PBE predicts that Fe3 Pd1 (C2/m) (remark: not the ground state) has a volume per atom of 12 Å3/atom. Experiment gives Fe3 Pd1 (Pm-3m) a volume of 13.91 Å³/atom (diffraction). PBE predicts that Al1 Ga1 O6 Rb6 (Cm) (biaxially strained by -2.4% in the (001) plane) has a calculated Eg (direct) of 2.538 eV. PBEsol gives Fe3 Mn1 Ni4 (P2/m) (+1.5% biaxial strain in (001), no Poisson relaxation) a density of electronic states g(E) within roughly 0.2 eV on either side of the Fermi level of 0.927 states/eV per atom, a spin polarisation in the vicinity of the Fermi level of -3.43 %, a maximum atom-resolved spin moment of 2.564 Bohr magnetons and an avg. in-plane stress (+ = tension) of 6.530 GPa. PET-OMat-S (machine-learned potential) predicts that rock-salt CsBr (Fm3̄m) (pressure: 1 GPa) has a volume per atom of 47 Å3/atom.